First-principles data

At the GLLB-SC level, KNaH$_2$Te$_2$ (space group Pm, No. 6) (+1.2% [010] uniaxial strain) shows a computed band gap of 4.5 eV.
At the GFN1-xTB (tight binding) level, zinc-blende SiGe (at 4 gigapascals) shows a G$_H$ of 40.39 GPa, a Hill Young's modulus E$_H$ of 106.7 GPa, an elastic stiffness constant C$_{11}$ of 136.5 GPa, an elastic stiffness constant C$_{12}$ of 80.14 GPa and an elastic stiffness constant C$_{44}$ of 51.42 GPa.
According to DFT (r2SCAN), orthorhombic TiPd martensite (+4.5% [010] uniaxial strain) has a DOS within ~0.2 eV of E$_F$ of 1.222 states/eV per atom, a mean carrier speed at the Fermi energy of 2.746 10⁵ m/s, a strain energy per atom of 17.81 meV per atom and a uniaxial stress (+ tensile, − compressive) of 6.562 GPa.
According to LAK, MgO (space group Fm$\bar{3}$m, No. 225) (+4.5% biaxial strain parallel to (111)) has a computed band gap of 4.9 eV. Measurements on unstrained MgO (Fm-3m) find a band gap of 8.0 eV (probably optical gap).
At the PET-OMAD-S (machine-learned potential) level, YAlN$_2$ (space group P3m1, No. 156) (biaxially strained by -2.4% in the (0001) plane, cell otherwise fixed) shows a strain energy per atom of 15.74 meV per atom and a mean in-plane stress (negative in compression) of -7.904 GPa.
At the DFT (r2SCAN) level, Cu$_2$Mn$_5$Si$_4$O$_{14}$ (space group P$\bar{1}$, No. 2) shows a highest spin magnetic moment among all atomic sites of 4.530 Bohr magnetons.
At the GW (G0W0@PBE) level, LaTaO$_4$ (space group P$\bar{4}$m2, No. 115) shows a computed minimum direct band gap of 3.823 eV.
At the DFT (r2SCAN) level, MgHg$_2$Se$_3$ (space group Immm, No. 71) shows a computed band gap of 0.0 eV.
At the PET-OMat-S (machine-learned potential) level, Li18Pb5Si3 (space group P3m1) shows a cell volume per atom of 18 Å^3/atom.
According to hybrid DFT (HSE06), Bi2ScIn3N6 (space group C2) has a computed minimum direct band gap of 1.155 eV.
At the rev-vdW-DF2 level, ReSTe (space group R3m, No. 160) shows a cell volume per atom of 21 Å^3/atom. Measurements on ReSTe (F-43m) find a volume of 21.11 Å³/atom (296 K, diffraction).
According to PET-OMat-S (machine-learned potential), SnCdSeTe (space group Pmm2) (remark: without LO-TO splitting) has a highest optical phonon frequency at Γ of 147 cm^-1.
At the PET-OMat-S (machine-learned potential) level, Mn$_6$GaGe (space group P4/mmm, No. 123) shows an elastic stiffness constant C$_{44}$ of 121.3 GPa, a Poisson's ratio (Hill) of 0.314, an isotropic aggregate V$_P$ of 5.270 km s⁻¹, a polycrystalline shear wave velocity of 2.745 km s⁻¹ and a Θ$_D$ (elastic) of 397.5 K.
According to DFT (PBEsol), Ga$_2$Al$_3$As$_3$Sb$_2$ (space group R3m, No. 160) has a cell volume per atom of 25 Å^3/atom.
At the vdW-DF-cx level, BaCaTi$_2$O$_6$ (space group Fm$\bar{3}$m, No. 225) (biaxially strained by +1.5% in the (111) plane, cell otherwise fixed) (remark: doubtful: the result may have an error that comes from the set-up or the analysis) shows a directional harmonic mean hole mass ⟨1/m$_h$*⟩⁻¹ of 1.278 m0.
According to optB88-vdW, NbSSe (space group R3m, No. 160) has a DOS within ~0.2 eV of E$_F$ of 0.948 states/eV per atom and a mean carrier speed at the Fermi energy of 2.137 10⁵ m/s.
According to HSE06@PBE, Be$_2$ZnF$_6$ (space group C222, No. 21) (+2.4% biaxial strain parallel to (001)) has a computed minimum direct band gap of 8.432 eV.
At the DFT (PBE) level, GaLuO$_3$ (space group R$\bar{3}$, No. 148) shows a cell volume per atom of 12 Å^3/atom.
At the GW (G0W0@PBE) level, Ba$_2$ZrTiO$_6$ (space group P4mm, No. 99) shows a computed band gap of 4.0 eV. In the lab, Ba2ZrTiO6 (alloy, Pm-3m) shows a band gap of 3.3 eV (diffuse reflectance).
At the PBE+D3(BJ) level, BiSb$_3$SeTe$_5$ (space group R3m, No. 160) (-2% biaxial strain parallel to (0001)) shows a strain energy per atom of 5.877 meV per atom and a mean in-plane stress (negative in compression) of -1.542 GPa.
At the WC level, ScCu$_2$GaO$_4$ (space group C2/m, No. 12) shows a computed minimum direct band gap of 1.369 eV.
According to optB88-vdW, K$_2$Li$_8$TaNbO$_{10}$ (space group P1, No. 1) (biaxially strained by +1.6% in the (010) plane, cell otherwise fixed) (remark: doubtful) has an effective mass of electrons of 5.48 m0.
According to WC, PbMg$_5$S$_3$Se$_3$ (space group Cm, No. 8) (at 8 gigapascals) has a computed band gap of 1.7 eV.
According to r2SCAN0, InScO3 (space group P63/mmc) (+1% biaxial strain in the (0001) plane) has a computed minimum direct band gap of 4.952 eV.
At the PBE+D3(BJ) level, P (space group Cmce, No. 64) shows a DOS within ~0.2 eV of E$_F$ of 0.046 states/eV per atom.
At the DFT (PBEsol) level, HfZrSe$_4$ (space group I$\bar{4}$m2, No. 119) shows a mass density of 6.414 g/cc, a mean nearest-neighbour distance of 2.632 angstrom, a cell length a of 5.270 angstrom, a c-axis lattice parameter of 10.92 angstrom and an avg. NN distance at the Se site (3 neighbors) of 2.638 angstrom.
According to DFT (PBE), MgCdNi$_4$O$_8$ (space group F$\bar{4}$3m, No. 216) (remark: doubtful: it includes the strain energy of another functional's geometry) has an E$_f$ of -1.0 eV atom⁻¹.
At the PET-MAD-S 1.6 (machine-learned potential) level, CsHg$_4$As$_3$ (space group P4/mmm, No. 123) (remark: doubtful: it relaxed to a cell whose proportions differ from the given one's by over 8%) shows a G$_H$ of 9.49 GPa, a Hill Young's modulus E$_H$ of 25.15 GPa, an elastic stiffness constant C$_{11}$ of 45.49 GPa, an elastic stiffness constant C$_{12}$ of 17.23 GPa, an elastic stiffness constant C$_{13}$ of 17.85 GPa and an elastic stiffness constant C$_{33}$ of 26.25 GPa.
At the DFT (PBEsol) level, YNi$_2$Ga$_2$C (space group I4/mmm, No. 139) (remark: doubtful: it includes the strain energy of another functional's geometry) shows an E$_f$ of -0.2 eV atom⁻¹.
At the DFT (PBEsol) level, L12 Au$_3$Ni (at 4 gigapascals) shows a cell volume per atom of 15 Å^3/atom.
At the DFT (PBE) level, HfMo$_3$N$_4$ (space group Cmmm, No. 65) shows a cell volume per atom of 11 Å^3/atom.
According to DFT (PBEsol), AgAl (space group P6$_3$/mmc, No. 194) has a cell volume per atom of 16 Å^3/atom. In experiments on AgAl (R-3m), the volume is 17.18 Å³/atom (diffraction).